crystal & space group & case & observed & method & remark & calculated minimum direct band gap [eV] \\
\hline
tetragonal hafnium(IV) sulfide (HfS$_2$) & #122 & - & - & GGA-PBEsol & - & 2.437 \\
monoclinic ZrSSe & #8 & two-dimensional crystal, 2 layers & - & r²SCAN & - & 1.048 \\
carbon dioxide (CO$_2$) & - & thin (0001)-oriented layer, about 8 Å thick, with Se for the outermost O & - & PW91 & - & 1.792 \\
α-germanium(II) selenide & #62 & - & smallest direct gap = 1.21 eV (orthorhombic layered, 300 K, photoreflectance) & HSE06@PBE & - & 1.437 \\
HgZnTe2 & R3m & - & - & HSEsol & - & 0.697 \\
WMoSe3Te & C2/m & - & - & vdW-DF2 & - & 1.190 \\
rhombohedral GaAl$_4$Sb$_5$ (gallium aluminum antimonide) & #160 & (11-20) surface plane, 6.5 Å film & Al0.8Ga0.2Sb (alloy, F-43m): band gap = 1.49 eV (300 K, cast ingot, p-type 8.6e17 to 2.8e18 cm-3, optical) & PBE+D3(BJ) & doubtful: the gap is so narrow that the bands may be crossed or inverted & 0.268 \\
(100) orthorhombic InAl$_2$SbAs$_2$ surface & #44 & 8.4 Å film & - & HSE & - & 1.790 \\
hexagonal NaBaP (sodium barium phosphide) & #189 & - & - & B3LYP & - & 2.053 \\
orthorhombic MgZnO$_2$ (magnesium zinc oxide) & #31 & - & MgZnO2 (alloy, P63mc): band gap = 4.5 eV (film) & GGA-PBE & - & 1.794 \\
zinc-blende indium monophosphide & #216 & - & band gap = 1.29 eV (298 K) & HSE06@PBE & - & 1.076 \\
orthorhombic Cd$_2$Hg$_2$ZnS$_5$ (cadmium mercury zinc sulfide) & #44 & (100) surface plane, 8.1 Å film & - & rSCAN & - & 1.519 \\